C5H13NO (P21/c): calculated and measured properties

Volume
- calculated, r2SCAN+rVV10: 7.4 Å³/atom
- expt.: 8.20 Å³/atom (205 K, diffraction)